When rock-salt InN is calculated with DFT-PBE (remark: without LO-TO splitting), the highest optical phonon frequency at Γ is 250 cm⁻¹. Experiment gives InN (F-43m) a highest zone-centre phonon of 457 cm⁻¹ (film, Raman scattering).